formula; space group; method; mean atomic volume [Å³ per atom]; experiment
Fe3Co3Ga2; Pmmm; r²SCAN; 11.7; -
silicon dioxide; I-43m; r²SCAN0; 18.8; SiO2 (P3121): volume = 12.58 Å³/atom (diffraction)
ordered ZnSe0.8S0.2; R3m; r²SCAN+rVV10; 21.9; -
MgWSe4; I-4; r²SCAN+rVV10; 28.8; -
SnMoO5; I-4m2; r²SCAN+rVV10; 14.1; -
ZnInGeN3; P21; r²SCAN; 12.6; -
CuInSnGeAs4; Pc; r²SCAN; 24.8; -
Cu3MoO3; C2/m; r²SCAN; 12.8; -